trigonal Cd2Hg2S3Se (space group P3m1, No. 156), +1% biaxial strain in the (10-10) plane by PET-OMat-S (machine-learned potential) (remark: without LO-TO splitting) → maximum zone-center phonon frequency (no LO-TO splitting) 267 1/cm
monoclinic Ni4GeSi3 (space group Pm, No. 6) by DFT-PBEsol (remark: without LO-TO splitting) → maximum zone-center phonon frequency (no LO-TO splitting) 401 1/cm
cubic BaFCl (space group F-43m, No. 216), at 4 GPa by DFT-PBE (remark: without LO-TO splitting) → maximum zone-center phonon frequency (no LO-TO splitting) 225 1/cm
cubic Sc3AlGe (space group Pm-3m, No. 221) by DFT-PBE (remark: without LO-TO splitting) → maximum zone-center phonon frequency (no LO-TO splitting) 374 1/cm
CsCl-type RuAl by DFT-PBEsol (remark: without LO-TO splitting) → maximum zone-center phonon frequency (no LO-TO splitting) 323 1/cm
monoclinic HfSiO4 (space group P21/m, No. 11), on the lattice of HfTiO4 by DFT-PBE (remark: without LO-TO splitting) → maximum zone-center phonon frequency (no LO-TO splitting) 922 1/cm; vs observed: unstrained HfSiO4 (I41/amd): highest zone-centre phonon = 1022 cm⁻¹ (powder, Raman spectroscopy)
ReO3-type WO3 by DFT-PBE (remark: without LO-TO splitting) → maximum zone-center phonon frequency (no LO-TO splitting) 557 1/cm
tetragonal Ca2ZnN2 (space group I4/mmm, No. 139), +2.4% uniaxial strain along [110], other dimensions held by DFT-PBE (remark: without LO-TO splitting) → maximum zone-center phonon frequency (no LO-TO splitting) 655 1/cm
rhombohedral GaLaO3 (space group R-3c), +2.4% biaxial strain in the (0001) plane, other dimensions held by DFT-r2SCAN (remark: without LO-TO splitting) → maximum zone-center phonon frequency (no LO-TO splitting) 656 1/cm
orthorhombic NiSi (space group Pmmn, No. 59), +3.6% biaxial strain in the (010) plane, other dimensions held by DFT-PBEsol (remark: without LO-TO splitting) → maximum zone-center phonon frequency (no LO-TO splitting) 353 1/cm; vs observed: NiSi (Pnma): highest zone-centre phonon = 398 cm⁻¹ (film, Raman scattering at room temperature)
ZnO (space group P4/nmm) by PBE+D3(BJ) (remark: without LO-TO splitting) → maximum zone-center phonon frequency (no LO-TO splitting) 563 1/cm; vs observed: ZnO (P63mc): highest zone-centre phonon = 552 cm⁻¹ (the silent B1 mode, at 10 K, by inelastic neutron scattering, on a single crystal)
PtGe (space group F-43m) by DFT-PBEsol (remark: without LO-TO splitting) → maximum zone-center phonon frequency (no LO-TO splitting) 235 1/cm
NaSr2SiI (space group P4mm), -1% uniaxial strain along [001] by PET-OMat-S (machine-learned potential) (remark: without LO-TO splitting) → maximum zone-center phonon frequency (no LO-TO splitting) 264 1/cm
cuprite (Cu2O) by SevenNet-l3i5 (machine-learned potential) (remark: without LO-TO splitting) → maximum zone-center phonon frequency (no LO-TO splitting) 567 1/cm; vs observed: highest zone-centre phonon = 605 cm⁻¹ (cuprite, single crystal, infrared reflectance with Kramers-Kronig transformation)
NbAs (space group I41md), +2% biaxial strain in the (001) plane by DFT-PBE (remark: without LO-TO splitting) → maximum zone-center phonon frequency (no LO-TO splitting) 247 1/cm; vs observed: unstrained NbAs (body-centred tetragonal, non-centrosymmetric (C4v), I41md): highest zone-centre phonon = 275 cm⁻¹ (single crystal, 300 K, Raman spectroscopy)
tetragonal MgZnO2 (space group P-4m2, No. 115), -1.5% biaxial strain in the (001) plane by DFT-PBE (remark: without LO-TO splitting) → maximum zone-center phonon frequency (no LO-TO splitting) 527 1/cm
tetragonal CuS (space group P42/mmc, No. 131), at 10 GPa by DFT-PBE (remark: without LO-TO splitting) → maximum zone-center phonon frequency (no LO-TO splitting) 374 1/cm; vs observed: CuS (P63/mmc): highest zone-centre phonon = 475 cm⁻¹ (film, Raman spectroscopy)
SrCeO3 (space group P3m1), +2.4% biaxial strain in the (0001) plane by DFT-PBE (remark: without LO-TO splitting) → maximum zone-center phonon frequency (no LO-TO splitting) 496 1/cm
hcp Tl by DFT-PBE (remark: doubtful: the k-mesh, or the interpolation on it, may be too coarse; without LO-TO splitting) → maximum zone-center phonon frequency (no LO-TO splitting) 80 1/cm
tetragonal RhCoAl2 (space group P4/mmm, No. 123) by DFT-PBEsol (remark: without LO-TO splitting) → maximum zone-center phonon frequency (no LO-TO splitting) 429 1/cm
tetragonal NiO (space group P42/mmc, No. 131) by PET-OMAD-S (machine-learned potential) (remark: without LO-TO splitting) → maximum zone-center phonon frequency (no LO-TO splitting) 669 1/cm; vs observed: NiO (R-3m): highest zone-centre phonon = 398.6 cm⁻¹ (295 K, infrared reflectivity)
Hf5B4N (space group R-3m) by MACE-MPA-0 (machine-learned potential) (remark: without LO-TO splitting) → maximum zone-center phonon frequency (no LO-TO splitting) 496 1/cm
rhombohedral BaTiO3 (space group R3m, No. 160) by DFT-PBE (remark: without LO-TO splitting) → maximum zone-center phonon frequency (no LO-TO splitting) 542 1/cm; vs observed: highest zone-centre phonon = 522 cm⁻¹ (single crystal, Raman scattering)
Pt3Pb2TeS (space group R3m) by PET-OMAD-S (machine-learned potential) (remark: doubtful: it relaxed to a cell whose proportions differ from the given one's by over 8%; without LO-TO splitting) → maximum zone-center phonon frequency (no LO-TO splitting) 327 1/cm
rock-salt InP (space group Fm-3m) by DFT (LDA) (remark: without LO-TO splitting) → maximum zone-center phonon frequency (no LO-TO splitting) 175 1/cm; vs observed: InP (zinc blende, F-43m): highest zone-centre phonon = 302 cm⁻¹ (confocal micro-Raman)
L12 Fe3Ge by DFT-PBEsol (remark: without LO-TO splitting) → maximum zone-center phonon frequency (no LO-TO splitting) 287 1/cm
GaS, freestanding sheet, +3% biaxial strain in its plane by CHGNet 0.3.0 (machine-learned potential) (remark: without LO-TO splitting) → maximum zone-center phonon frequency (no LO-TO splitting) 231 1/cm
B2 YRh (space group Pm-3m) by DFT-r2SCAN (remark: without LO-TO splitting) → maximum zone-center phonon frequency (no LO-TO splitting) 146 1/cm
orthorhombic Nb5MoN6 (space group Amm2, No. 38) by PET-OMAD-S (machine-learned potential) (remark: without LO-TO splitting) → maximum zone-center phonon frequency (no LO-TO splitting) 656 1/cm
tetragonal Sn2HfZrO6 (space group P4/mmm, No. 123) by MACE-MPA-0 (machine-learned potential) (remark: without LO-TO splitting) → maximum zone-center phonon frequency (no LO-TO splitting) 745 1/cm
trigonal TiSiC2 (space group P3m1, No. 156) by PET-MAD-S 1.6 (machine-learned potential) (remark: without LO-TO splitting) → maximum zone-center phonon frequency (no LO-TO splitting) 788 1/cm
orthorhombic OsSb2 (space group Pnnm, No. 58), +1% uniaxial strain along [100] by DFT-PBEsol (remark: without LO-TO splitting) → maximum zone-center phonon frequency (no LO-TO splitting) 233 1/cm